Computed values

HSE12s run on PdRh2Ti3 (space group P4/mmm) finished: calculated energy gap = 0.00 eV
hybrid DFT (HSE06) run on Fr5HF4 (space group I4/m), (001) surface, 12.3-Å-thick slab (remark: doubtful) finished: calculated energy gap = 3.21 eV
r²SCAN+D3(BJ)-ATM run on Mo4V5 (space group I4/mmm), (110) surface, 6.4-Å-thick slab finished: calculated energy gap = 0.00 eV
DFT (PBEsol) run on Bi3Na6K6Sb (space group Cm) (remark: doubtful: the gap is so narrow that the bands may be crossed or inverted) finished: calculated energy gap = 0.06 eV
DFT (LDA) run on ScYSb (space group P4/nmm), (100) surface, 8.6-Å-thick slab finished: calculated energy gap = 0.00 eV
HSE12s run on ZrYGe (space group P4/nmm), (100) surface, 8.3-Å-thick slab finished: calculated energy gap = 0.00 eV
DFT (PBEsol) run on KGdS2 (space group R-3m), (11-20) surface, 4.0 Å film finished: calculated energy gap = 2.12 eV; vs experiment: KGdS2 (R-3m): band gap 3.76 eV (doped, band edge in photoluminescence excitation)
optB86b-vdW run on CaMnFeSi2 (space group I-4m2) finished: calculated energy gap = 0.00 eV
HISS run on ZnCr4V5 (space group P4/mmm), (110) surface, 8.2-Å-thick slab finished: calculated energy gap = 0.00 eV
HSE12 run on Sn5BiSe6 (space group C2/m) finished: calculated energy gap = 0.00 eV
BEEF-vdW run on TiCoAl (space group I4mm) finished: calculated energy gap = 0.00 eV
HSEsol run on CrCsTe2 (space group R-3m), (11-20) surface, 8.3-Å-thick slab finished: calculated energy gap = 0.47 eV
hybrid DFT (HSE06) run on VCoNi2Si5 (space group Imm2), (010) surface, 3.8 Å film finished: calculated energy gap = 0.25 eV
rev-vdW-DF2 run on CaTlSCl (space group R3m), sheet, 1 layer finished: calculated energy gap = 2.85 eV
DFT (PBEsol) run on Ir4ScY3 (space group P4/mmm), (110) surface, 11.6-Å-thick slab finished: calculated energy gap = 0.00 eV
HSE12s+SOC run on ZnNi2La2 (space group Immm), (100) surface, 4.3-Å-thick slab finished: calculated energy gap = 0.00 eV
hybrid DFT (HSE06) run on Pt3Fe2Mo (space group P4/mmm), (110) surface, 3.8-Å-thick slab finished: calculated energy gap = 0.00 eV
CAM-B3LYP run on ordered Hg0.5Zn0.5S0.5Te0.25Se0.25 (space group Cm) finished: calculated energy gap = 3.13 eV
LAK run on L12 Fe3Ga (space group Pm-3m) finished: calculated energy gap = 0.00 eV
PBEsol+DMFT run on CoZnAg4Ba4O4Se4 (space group Cmmm) finished: calculated energy gap = 1.56 eV
hybrid DFT (HSE06) run on Ga2AuPt, (110)-oriented film, ~9 Å thick, indexed on the ordered crystal's axes, outermost Ga replaced by Zn finished: calculated energy gap = 0.00 eV
hybrid DFT (HSE06) run on NbTi3C2N2 (space group R3m) finished: calculated energy gap = 0.00 eV
hybrid DFT (HSE06) run on AlPt2CaSi (space group P4/nmm) finished: calculated energy gap = 0.00 eV
r²SCAN+D3(BJ) run on Cu2GeO3 (space group Cc) finished: calculated energy gap = 0.36 eV